Computed values

## cubic aluminium nitride (F4̄3m, No. 216), (1 1 0) facet, 13.9 Å thick layer
DFT-PBE results
calculated minimum direct energy gap: 2.790 eV
observed: AlN (F-43m): smallest direct gap 5.93 eV (film, spectroscopic ellipsometry)

## hexagonal-diamond germanium (P6₃/mmc, No. 194), (0001) facet, H-terminated 6.6 Å slab
HSE03 results
calculated VBM–CBM gap: 1.1 eV